Computed values

Calculations on TiMo5Ir2 (space group P-4m2, tetragonal) with HSE06 yield a computed band-gap energy of 0.00 eV.

With r2SCAN+rVV10, we obtain for ordered Hf0.5Zr0.25Ti0.25O2 (space group Cmm2, orthorhombic) (-1.2% isotropic strain within the (001) plane) a computed band-gap energy of 3.05 eV.

Calculations on TaIr2In (space group I4/mmm) with LDA yield a computed band-gap energy of 0.00 eV.

With PBEsol, we obtain for K2NaIrH6 (space group Fm-3m) (+1.6% biaxial strain in the (110) plane, other dimensions held) a computed band-gap energy of 2.35 eV.

With PBEsol, we obtain for Ag2Ga2Se3Te (space group C2) a computed band-gap energy of 0.22 eV.

With SOGGA, we obtain for Na2NiZnO4 (space group P2/m) a computed band-gap energy of 0.00 eV.

Calculations on ordered Sn0.375Ge0.25Si0.375 (space group Cm, monoclinic) with r2SCAN yield a computed band-gap energy of 0.19 eV.

Calculations on Rb4AuCl3 (space group Cmmm, orthorhombic) with TPSS yield a computed band-gap energy of 3.67 eV.

Calculations on discandium trisulfide (space group Fddd, orthorhombic) with r2SCAN0 yield a computed band-gap energy of 2.78 eV. Experimentally, it has a band gap of 2.8 eV.

Calculations on Ba2NF (space group R-3m, rhombohedral) (+0.8% isotropic strain within the (0001) plane) with HSE06 yield a computed band-gap energy of 1.86 eV.

With HSE06, we obtain for LiMgGaO3 (space group Imm2, orthorhombic) (fixed LiMgInO3 cell) a computed band-gap energy of 4.08 eV.

Calculations on monoclinic copper germanium sulphide (+1% isotropic strain within the (010) plane) with HSE06 yield a computed band-gap energy of 1.29 eV. Experiment gives unstrained Cu2GeS3 (Cc) a band gap of 1.59 eV (exciton photoluminescence).

Calculations on Ba2Cu3S5 (space group Cmmm, orthorhombic) (+2% isotropic strain within the (001) plane) with optB86b-vdW yield a computed band-gap energy of 0.00 eV.

With HSE06, we obtain for DyPdBi (space group F-43m) (remark: not the ground state) a computed band-gap energy of 0.00 eV.

Calculations on KLiSe (space group P4/nmm, tetragonal) (at 3 GPa) with SCAN yield a computed band-gap energy of 3.61 eV.

With HISS, we obtain for Hf2SnS2Se4 (space group P3m1, trigonal) a computed band-gap energy of 1.38 eV.

Calculations on KAuSe (space group Cmcm, orthorhombic) with r2SCAN+SOC yield a computed band-gap energy of 2.13 eV.

Calculations on Ir4Bi3SbP4 (space group P1) with HSE12 yield a computed band-gap energy of 0.73 eV.

With DD-r2SCANH, we obtain for dipotassium sulfide (space group P42/mnm, tetragonal) a computed band-gap energy of 3.65 eV.

Calculations on LuInSi2O7 (space group C2) with TM yield a computed band-gap energy of 3.58 eV.

Calculations on Mg3BN3 (space group P4/mmm) (+1.6% biaxial strain in the (001) plane) with MN12-SX yield a computed band-gap energy of 1.17 eV.

Calculations on wurtzite magnesium monosulfide with HSE06 yield a computed band-gap energy of 4.56 eV.

Calculations on K2InBiCl6 (space group R3, rhombohedral) (+3.38% shear deformation between [11-20] and [0001]) with DD-r2SCANH yield a computed band-gap energy of 4.14 eV.

Calculations on TaAg2Cu3 (space group P4mm, tetragonal) (at 4 GPa) with HSEsol+SOC yield a computed band-gap energy of 0.00 eV.